Hg2PbBi5 (Cm) / PET-OMAD-S (machine-learned potential) / V/N 29.1 Å³ per atom
Ca2H3Br (P-3m1) / PET-OMat-S (machine-learned potential) / V/N 15.3 Å³ per atom
V5RuGe2 (P-4m2) / DFT (PBEsol) / V/N 12.9 Å³ per atom
CsLaCdTe3 (Cmcm) / DFT (PBEsol) / V/N 38.6 Å³ per atom; vs observed: volume 39.28 Å³/atom (293 K, diffraction)
silver gallium sulfide (Amm2) / DFT (r2SCAN) / V/N 21.6 Å³ per atom; vs observed: AgGaS2 (I-42d): volume 21.30 Å³/atom (diffraction)
AgCu8 (P-31m) / EAM (force field) / V/N 12.6 Å³ per atom
InGa6N4As3 (R3m) / DFT (PBEsol) / V/N 16.4 Å³ per atom
Au4In3Sn3Sb2 (R3m) / MACE-MPA-0 (machine-learned potential) / V/N 26.1 Å³ per atom
C10H10Br4 (P21/c), 2 GPa / rVV10 / V/N 11.2 Å³ per atom; vs observed: C10H10Br4 (P21/c) at ambient pressure: volume 12.87 Å³/atom (298 K, diffraction)
Cs2PtSb2 (Cmcm) / DFT (PBEsol) / V/N 38.0 Å³ per atom
V4TiC5 (R-3m), at 3 GPa / hybrid DFT (HSE06) / V/N 8.8 Å³ per atom
NaBi2TaO6 (R3), R3 order with 29% unlike pairs / DFT (PBEsol) / V/N 14.3 Å³ per atom
Sn3S (Pmm2) / rMS-RPBEl / V/N 27.3 Å³ per atom
Na2AlH5 (P4/mmm) / r2SCAN+rVV10 / V/N 11.8 Å³ per atom
Ta2NbB4 (Immm) / PET-OMat-S (machine-learned potential) / V/N 10.5 Å³ per atom
CdI2-type SiS2 (P-3m1) / PET-MAD-S 1.6+D3(BJ) (machine-learned potential) / V/N 17.9 Å³ per atom; vs observed: SiS2 (I-42d): volume 21.34 Å³/atom (diffraction)
MnAgIn2Te4 (I-42m), (001)-plane biaxial strain: +3% / DFT (PBEsol) / V/N 33.3 Å³ per atom
BeZn4Se2Te3 (R3m) / hybrid DFT (HSE06) / V/N 25.3 Å³ per atom
Pd2CuSb (Immm) / PET-OMat-S (machine-learned potential) (remark: doubtful) / V/N 16.2 Å³ per atom
zinc tungstate (I41/a) / hybrid DFT (HSE06) / V/N 11.5 Å³ per atom; vs observed: ZnWO4 (P2/c): volume 11.07 Å³/atom (293 K, diffraction)
FeSbSe (P21/c) / PET-OMat-S (machine-learned potential) / V/N 18.1 Å³ per atom
carbon diselenide (P42/mnm) / rVV10 / V/N 29.4 Å³ per atom
NiMoF6 (R-3), [0001] axis strained uniaxially by -1.2% / DFT (PBEsol) / V/N 12.7 Å³ per atom
Cd3Be2Se4Te (R3m) / r2SCAN+rVV10 / V/N 24.8 Å³ per atom